[r2SCAN] Ba4Bi3 [No. 220]: V/N = 43 Å3/atom [measured: volume = 41.94 Å³/atom (diffraction)]
[PET-OMat-S (machine-learned potential)] SiWO5 [Pm] (remark: without LO-TO splitting): highest phonon wavenumber at q = 0 (without LO–TO splitting) = 987 cm-1